First-principles data

ZnCoMnMo [F4̄3m, No. 216] | GGA-PBEsol | mean density of states in a window of roughly ±0.2 eV centred on EF: 0.402 states/eV per atom | mean carrier speed at the Fermi energy: 2.019 10⁵ m/s
Al₂Te₂S₃ [C2/m, No. 12] | r²SCAN+rVV10 | ΔEf: -0.6 eV per atom
In₂Au₃Co₃ [Pm, No. 6] | MACE-MPA-0 (machine-learned potential) | bulk modulus K: 100 GPa
Sn₃SeTe₂ [P3̄m1, No. 164] | PET-OMAD-S (machine-learned potential) | mean atomic volume: 29 Å³ per atom
C12H12Br2Cl2CuN2 [P-1] | HSE06+D3 | mean atomic volume: 12 Å³ per atom; vs measured: volume = 12.40 Å³/atom (111 K, diffraction)
Ni₇Pt₅ [Cm, No. 8] | EAM (force field) | mean atomic volume: 12 Å³ per atom
Ca2Co3NiSi4 [C222] | BEEF-vdW (remark: doubtful: it includes the strain energy of another functional's geometry) | ΔEf: -0.6 eV per atom
RuLaSr₂O₆ [P1̄, No. 2], keeping the Ba₂LaRuO₆ lattice | r2SCAN meta-GGA | magnetic moment: 0.3 μ_B/atom